When triclinic Ge₂As₂S₆ClF in P1̄ is calculated with HSE06+D3, the volume is 24.0 Å³ per atom. We ran r2SCAN on monoclinic Rb₂Lu₂Ti₃O₁₀ in P2₁/c and found that its volume is 13.0 Å³ per atom. When monoclinic SrZn₁₅S₁₆ in Pc is calculated with r2SCANh, the volume is 20.2 Å³ per atom. We ran HSE06 on orthorhombic Mg₂Ge₃O₈ in Pmn2₁ and found that its volume is 10.2 Å³ per atom. When monoclinic LiCuO₂ in P2₁/m is calculated with r2SCAN+U, the volume is 9.4 Å³ per atom. We ran r2SCAN+rVV10 on half-Heusler TiIrSb in F-43m and found that its volume is 19.1 Å³ per atom. When monoclinic Sr₂HfTiO₆ in P2₁/c is calculated with r2SCAN+U, the volume is 12.8 Å³ per atom. We ran r2SCAN on ZnTiNb2O8 in P-4m2 and found that its volume is 12.6 Å³ per atom. When orthorhombic Sn₂GeS₃ in Pnma is calculated with r2SCAN+rVV10, the volume is 23.5 Å³ per atom. When BaIr4Sb12 in Im-3 is calculated with r2SCAN, the volume is 24.8 Å³ per atom. When tetragonal MgCd₂ZnS₄ in I4̄2m is calculated with r2SCAN, the volume is 23.1 Å³ per atom. We ran r2SCAN on orthorhombic Li₇BaCo₁₀Al₁₂ in Amm2 and found that its volume is 15.2 Å³ per atom. When triclinic Pb₇LaGdTh₇Cl₄₈ in P1 is calculated with r2SCAN+rVV10, the volume is 28.1 Å³ per atom. When orthorhombic CaCd(AsO₄)(OH) in Pnnm is calculated with r2SCAN, the volume is 15.0 Å³ per atom. When monoclinic V₃WTe₂ in C2/m is calculated with PBEsol, the volume is 17.3 Å³ per atom. When TlI-type AgCl is calculated with rev-vdW-DF2, the volume is 20.2 Å³ per atom. In experiments on AgCl (Fm-3m), the volume is 21.33 Å³/atom (diffraction). We ran r2SCAN on ScVO3 in R-3 and found that its volume is 10.9 Å³ per atom. When monoclinic NbO₂ in P2₁/c is calculated with r2SCAN, the volume is 11.7 Å³ per atom. Experiment gives NbO2 (I41/a) a volume of 11.59 Å³/atom (diffraction). We ran r2SCAN+rVV10 on monoclinic SbTe₂ in C2/m and found that its volume is 33.2 Å³ per atom. We ran r2SCAN on triclinic EuCuSnGe₂₄Si₃₂P₅ in P1 and found that its volume is 21.3 Å³ per atom. When cubic HgBe₃₁Te₃₂ in P4̄3m is calculated with r2SCAN, the volume is 23.1 Å³ per atom. We ran r2SCAN+rVV10 on CdSiP2 in I-42d and found that its volume is 21.1 Å³ per atom. When tetragonal AgInGeS₄ in I4̄ is calculated with r2SCAN, the volume is 24.8 Å³ per atom. We ran HSE06 on monoclinic Y₂MgZrO₆ in P2₁/c and found that its volume is 12.2 Å³ per atom. When monoclinic CsAgTeS₃ in P2₁/c is calculated with r2SCAN+rVV10, the volume is 29.0 Å³ per atom. When rhombohedral CaCO₃ in R3m is calculated with r2SCAN, the volume is 11.3 Å³ per atom. Experimentally, CaCO3 (R-3c) has a volume of 12.23 Å³/atom (298 K, diffraction). When CsScO2 in C2/c is calculated with r2SCAN+rVV10, the volume is 23.6 Å³ per atom. We ran r2SCAN on DyTm2Ru2GaGe2 in Cmcm and found that its volume is 19.7 Å³ per atom. We ran PBEsol on rhombohedral Hg₃Ti₆N₄ in R3̄m and found that its volume is 13.0 Å³ per atom. We ran r2SCAN+rVV10 on orthorhombic KLi₉Ba₁₇Sc₉Si₁₈ in Pmm2 and found that its volume is 27.8 Å³ per atom. When MoTe2 in P-62c is calculated with r2SCAN+D4, the volume is 27.2 Å³ per atom. Experiment gives MoTe2 (P63/mmc) a volume of 24.96 Å³/atom (diffraction). We ran r2SCAN+rVV10 on triclinic GdBi₁₇As₆Te₁₇S in P1 and found that its volume is 33.3 Å³ per atom.